Simulation summary

[r2SCAN] MgVH₆ in R-3m: net magnetic moment = 0.17 μB per atom
[r2SCAN] GeSe₂ in I-42d, (001) in-plane biaxial strain of +2.4%: mean electron effective mass = 0.72 electron masses
[HSE06] PbCdSe₂ in P3m1: volume = 33.7 Å³ per atom
[PBEsol] Rb2InGaAs2O in Cm, at 3 GPa: calculated band gap = 1.10 eV
[r2SCAN] SrCa2Cr3Ni3P6 in F222, at 3 GPa: density of states within about 0.4 eV of the Fermi level = 0.574 states/eV per atom
[r2SCAN] K₂SnAs₂ in Ibam, uniaxially strained by -1.6% along [010]: energy relative to the unstrained cell = 0.784 meV/atom, uniaxial stress, positive in tension = -0.448 GPa
[HSE06] Cd3Hg2S4Se in Imm2: calculated band gap = 0.00 eV
[LDA] MnCoB₂ in Pmc2₁: net magnetic moment = 0.37 μB per atom [measured: Co0.5Mn0.5B (alloy, Pnma): saturation moment per atom = 0.4245 μB (VSM)]
[r2SCAN] Cu₂CdSiS₄ in I-42m: median energy of the optical transitions = 5.773 eV
[HSE06] hexagonal ZnTe in P6₃mc, uniaxially strained by +2% along [11-20]: calculated smallest direct gap = 2.092 eV, hole mass (harmonic mean over directions) = 0.306 m_e, energy relative to the unstrained cell = 1.836 meV/atom, uniaxial stress, positive in tension = 1.242 GPa [measured: ZnTe (P63mc): band gap = 2.3 eV (nanostructure, micro-photoluminescence of single nanowires at room temperature); unstrained ZnTe (F-43m): hole mass = 0.6 m_e (300 K)]
[PET-OMAD-S+D3(BJ) (machine-learned potential)] Sr₂GaP₂O₈F₂ in P2₁/c, +1.5% equibiaxial strain in (001), other strain components zero: energy relative to the unstrained cell = 3.424 meV/atom, mean in-plane stress, positive in tension = 2.804 GPa
[r2SCAN] VNbCo6 in P-6m2: formation energy = 0.02 eV per atom
[PBEsol] Li₂CdSTe in P3m1: volume = 21.7 Å³ per atom
[LDA] CdInN in P4/nmm: volume = 16.4 Å³ per atom
[r2SCAN-L] FeB-type MnB in Pnma, -0.75% biaxial strain in the (010) plane: net magnetic moment = 0.97 μB per atom [measured: unstrained MnB (Pnma): saturation moment per atom = 0.96 μB (0 K)]
[MACE-MPA-0 (machine-learned potential)] GaAl₄BP₆ in Cm: lowest optical phonon at the zone centre (negative if imaginary) = 83.99 cm⁻¹
[DD-r2SCANH] RbLiTeBr₄Cl₂ in C2, in the unit cell of CsLiTeBr₄Cl₂: calculated smallest direct gap = 4.534 eV
[PET-OMat-S (machine-learned potential)] ordered Sc₀.₆₂₅Ga₀.₃₇₅N in Cmmm: lowest optical phonon at the zone centre (negative if imaginary) = 59.00 cm⁻¹
[rev-vdW-DF2] RuO₄ in C2/c, (001) in-plane biaxial strain of +1% (remark: doubtful): hole mass (harmonic mean over directions) = 2.908 m_e
[LDA] MgCd₂HgS₄ in I-42m: mean electron effective mass = 0.12 electron masses
[PBEsol] NiAg₂Cu₄ in R3m, pressure: 5 GPa: net magnetic moment = 0.00 μB per atom
[rVV10] C₈H₇BrO₂ in P-1: lowest optical phonon at the zone centre (negative if imaginary) = 41.49 cm⁻¹
[SCAN] Fe7TlN2 in P4/mmm (remark: doubtful): formation energy = -0.03 eV per atom
[r2SCAN] ordered Sn₀.₂₅Ge₀.₇₅Te in Pmmm, pressure: 1 GPa: longest distance from Ge to its first shell of neighbours = 3.037 Å, change in volume = -1.841 %
[DD-RSH-CAM] Al2Ti2O7 in C2/c, at 12 GPa: calculated band gap = 6.04 eV
[PBEsol] Co₃NiAl₆ in Amm2: net magnetic moment = 0.11 μB per atom
[MACE-MPA-0 (machine-learned potential)] YGeSi in Cmcm (remark: without LO-TO splitting): highest zone-center phonon frequency = 386 cm⁻¹
[HSE06] Ti₃Pd₂PtIn₃ in P-62m: net magnetic moment = 0.29 μB per atom
[PBEsol] CsNiO2 in Cmcm, spins alternating (001) planes: volume = 21.2 Å³ per atom
[PBEsol+DMFT] Hf₃V₂C₃N₂ in I4/mmm: largest lasting moment of a d shell in the paramagnet = 0.286 μB, largest instantaneous moment of a d shell = 1.795 μB, mass enhancement of the quasiparticles = 1.251
[GW (G₀W₀@r2SCAN)] brownmillerite Sr₂In₂O₅ in Ima2: calculated smallest direct gap = 2.307 eV
[PBEsol] Sr₂SnTe₃ in P-3m1: mean electron effective mass = 0.21 electron masses